Simulation summary

In experiments on Gd2Mn3Sb4S12 (C2/m), the volume is 22.04 Å³/atom (293 K, diffraction). PBE+U gives monoclinic Gd2Mn3Sb4S12 (Cm) a volume of 21.9 A^3/atom.
DFT (PBEsol) predicts that monoclinic ordered CoGe0.25Si0.75 (P2_1) (+0.5% uniaxial strain along [001]) has a volume of 11.0 A^3/atom.
DFT-LDA gives rhombohedral Zn2AsBr (R3m) (+1.5% uniaxial strain along [11-20]) a volume of 23.6 A^3/atom.
Measurements on GaP (F-43m) find a volume of 20.24 Å³/atom (diffraction). LAK predicts that zinc-blende GaP (F-43m) has a volume of 21.0 A^3/atom.